Simulation summary

| formula | symmetry | system | functional | remark | result | measured |
|---|---|---|---|---|---|---|
| Au$_4$Si$_3$ | R$\bar{3}$m | - | PBE+D3 | doubtful: it relaxed to a cell whose proportions differ from the given one's by over 8% | DOS within ~0.2 eV of E$_F$ 0.396 states/eV per atom | - |
| HfSiO$_4$ | Pmc2$_1$ | - | DFT (PBE) | - | m$_e$* 0.58 m_0 | - |
| Sb$_2$S$_3$ | - | 2D form, uniaxial strain of +2.4% parallel to the shortest primitive vector | DFT (LDA) | - | calculated direct band gap 0.924 eV | - |
| TlCuMnN2 | P-4m2 | - | DFT (r2SCAN) | - | DOS within ~0.2 eV of E$_F$ 0.346 states/eV per atom; near-E$_F$ spin polarization 46.59 %; maximum local spin moment 3.029 μB | - |
| ordered Cd$_{0.5}$Hg$_{0.5}$S | P3m1 | - | PET-OMat-S (machine-learned potential) | - | enthalpy of formation -0.4 eV atom⁻¹ | - |
| Y$_5$Mn$_4$Rh$_{11}$B$_4$ | P4/mmm | - | DFT (PBE) | - | average volume per atom 15 Å3/atom | - |
| GaTe | - | 2D form, lattice fixed to that of GaSe | DFT (PBE) | - | CBM depth below vacuum 3.7 eV | - |
| Ni$_3$Pb$_2$S$_2$ | R$\bar{3}$m | - | DFT (PBEsol) | - | enthalpy of formation -0.4 eV atom⁻¹ | - |
| WTiMo2Te8 | Cm, #8 | +1% biaxial strain in the (100) plane | rev-vdW-DF2 | - | longest W bond length in the first coordination shell 2.749 Å; perpendicular strain ε$_⊥$ along the (100) normal -0.882 % | - |
| Co$_2$AgPd | P2/m | - | WC | doubtful: it includes the strain energy of another functional's geometry | enthalpy of formation 0.3 eV atom⁻¹ | - |
| PbHfO3 | P4mm | - | HSEsol | - | calculated direct band gap 3.622 eV | PbHfO3 (perovskite, Pbam): band gap 3.4 eV (optical measurement) |
| 1T-CrSe$_2$ | - | uniaxial strain ∥ [11$\bar{2}$0]: +1% | rVV10 | - | average strain perpendicular to the loading direction -0.308 % | - |
| A15 Mo3Pt | Pm-3n | +2% biaxial strain in the (111) plane, other dimensions held | DFT (PBE) | - | average nearest-neighbor distance 2.612 Å; shortest Pt–neighbor distance in the first coordination shell 2.835 Å; longest Pt bond length in the first coordination shell 2.841 Å | - |
| AlB2-type ScB$_2$ | - | uniaxial strain ∥ [11$\bar{2}$0]: +2% | DFT (PBEsol) | - | DOS within ~0.2 eV of E$_F$ 0.305 states/eV per atom; Fermi-surface average of v$_F$ 6.021 10⁵ m/s; E$_{strain}$ 5.881 meV per atom; uniaxial tensile stress (negative in compression) 9.624 GPa | - |
| Sc2YN3 | I4/mmm | - | PET-MAD-S 1.6 (machine-learned potential) | - | lowest optical phonon frequency at Γ (imaginary shown as negative) 169.5 cm-1 | - |
| ordered Hg$_{0.5}$Zn$_{0.5}$Se | P3m1 | - | hybrid DFT (HSE06) | - | calculated band gap E$_g$ 0.8 eV | - |